Calculated properties

* tetragonal Rb2VCl2Br4 [#139], spins parallel: HSE06 magnetization M 0.11 μ_B/atom
* trigonal V2TeSe6 [#162], on the lattice of Sn2TeSe6: LAK magnetization M 0.27 μ_B/atom
* orthorhombic Sc2CrAuC [#65], spins 120° spiral: WC magnetization M 0.00 μ_B/atom
* rhombohedral TiWCo9Cu [#160], +0.75% uniaxial strain along [1-100]: r2SCAN (remark: doubtful) magnetization M 0.86 μ_B/atom
* cubic Co5O8 [#216]: PBEsol+SOC magnetization M 0.38 μ_B/atom
* monoclinic TiMnTe4 [#12]: rev-vdW-DF2 magnetization M 0.46 μ_B/atom
* cubic CrMn2Pt [#225]: HSE06 magnetization M 3.22 μ_B/atom
* tetragonal RhNi3Cu4 [#139], at 20 GPa: r2SCAN+rVV10 magnetization M 0.24 μ_B/atom
* Pd2Ni12CuAg [Cmmm]: PBEsol (remark: doubtful: two programs disagree under PBEsol) magnetization M 0.48 μ_B/atom
* tetragonal FeIr4In3 [#123], +2.4% biaxial strain in the (001) plane, other dimensions held: PBEsol magnetization M 0.53 μ_B/atom
* Ag2MnSiSe4 [I-4], on the lattice of Na2MnSiSe4: PBEsol+U magnetization M 0.00 μ_B/atom
* tetragonal Ti2CrN3 [#139], -2.25% biaxial strain in the (001) plane: LDA magnetization M 0.27 μ_B/atom
* hexagonal K2UF6 [#189]: mBEEF magnetization M 0.22 μ_B/atom
* tetragonal Co3Ni [#123]: PBEsol magnetization M 1.38 μ_B/atom
* orthorhombic LaCrC2 [#38]: rSCAN magnetization M 0.43 μ_B/atom
* orthorhombic FePd2Se2 [#72], -1.6% uniaxial strain along [010]: HSE06 magnetization M 0.45 μ_B/atom
* hexagonal IrNi5 [#189], at 16 GPa: AM05 magnetization M 0.59 μ_B/atom
* Rh21NiPt2 [Immm]: r2SCAN magnetization M 0.16 μ_B/atom
* tetragonal UAg2Si2 [#139]: LDA magnetization M 0.00 μ_B/atom
* monoclinic VPtS4 [#10], on the lattice of NbPtS4: rev-vdW-DF2 magnetization M 0.17 μ_B/atom
* rhombohedral MgBeMn2Te4 [#160]: HSE06 (remark: not the ground state) magnetization M 1.25 μ_B/atom
* tetragonal CoRh6Pd [#123]: PBEsol magnetization M 0.00 μ_B/atom
* triclinic FePt3Ni2 [#1], P1 order: LDA magnetization M 0.87 μ_B/atom
* tetragonal LiFeO2 [#141], spins up-down-up-down: MS0 magnetization M 0.00 μ_B/atom
* orthorhombic FePtNi14 [#38], -1.5% biaxial strain in the (100) plane: HISS magnetization M 0.94 μ_B/atom
* Cr5Mo4Fe [P4/mmm]: r2SCAN (remark: doubtful) magnetization M 0.42 μ_B/atom
* orthorhombic Mg2FePN4 [#42]: HSE06 magnetization M 0.00 μ_B/atom
* NpSn3 [Pm-3m], +3% biaxial strain in the (001) plane: PBEsol magnetization M 0.00 μ_B/atom
* orthorhombic FrRbMnF5 [#47]: Hartree-Fock magnetization M 0.00 μ_B/atom
* monoclinic Pt4CoRhCu8 [#10]: PBEsol magnetization M 0.15 μ_B/atom
* RaCrF6 [R-3m]: HSE06 magnetization M 0.25 μ_B/atom
* tetragonal UAsS [#139]: r2SCAN magnetization M 0.85 μ_B/atom; vs observed: UAsS (P4/nmm): saturation moment per atom = 0.39 μB (4.2 K, spontaneous moment from easy-axis magnetisation)